Task: estimate the LDA result for Bi$_{2}$S$_{2}$ICl [P3m1].
Answer: average electron effective mass 0.48 m_e

Task: estimate the PET-OMat-S (machine-learned potential) result for BaSrCo$_{4}$O$_{8}$ [P-31m] (remark: not the ground state; without LO-TO splitting).
Answer: maximum zone-center phonon frequency (no LO-TO splitting) 637 cm-1

Q: What does Stillinger-Weber (force field) give for HgZn$_{6}$Se$_{7}$ [R3m]?
A: The mean atomic volume is 23.5 Å³/atom.

Q: What does PBEsol give for Ti$_{4}$MoSi$_{3}$ [Cmmm]?
A: The N(E) within ~0.2 eV of E$_{F}$ is 0.894 states/eV per atom.

Q: What does HSE06 give for In$_{3}$Al$_{2}$Ga$_{2}$N$_{2}$As$_{5}$ [Cm]?
A: The calculated lowest direct bandgap is 0.286 eV.

Q: What does MACE-MPA-0 (machine-learned potential) give for MnIr$_{2}$Sn$_{4}$ [R-3m] (remark: not the ground state)?
A: The bulk modulus is 99 GPa.

Q: What does r²SCAN give for tetragonal CsAuBr₃ perovskite (biaxial ε_∥ = -0.8%, (001) plane)?
A: The average electron effective mass is 0.17 m_e.

Q: What does LDA give for C$_{10}$H$_{4}$Cl$_{2}$N$_{2}$S [P-1] (under 6 GPa pressure) (remark: doubtful)?
A: The reciprocal of the direction-averaged inverse hole effective mass is 0.935 m_e.

Task: estimate the HSE06 result for Sr$_{2}$SiO$_{4}$ [I4/mmm].
Answer: calculated VBM–CBM gap 5.79 eV

Task: estimate the BEEF-vdW result for Au$_{3}$Cu$_{2}$ [P-3m1] (under uniaxial strain of +1.2% in the [11-20] direction).
Answer: N(E) within ~0.2 eV of E$_{F}$ 0.326 states/eV per atom and uniaxial tensile stress (negative in compression) 0.033 GPa

Task: estimate the LAK result for Pd2AuAgSn4 [P-3m1] (on the lattice of Pd2AuCuSn4).
Answer: N(E) within ~0.2 eV of E$_{F}$ 0.331 states/eV per atom

In the lab, Po (Pm-3m) shows a volume of 37.43 Å³/atom (283 K, diffraction).
Q: What does r²SCAN give for Po [P3$_{2}$21]?
A: The mean atomic volume is 38.8 Å³/atom.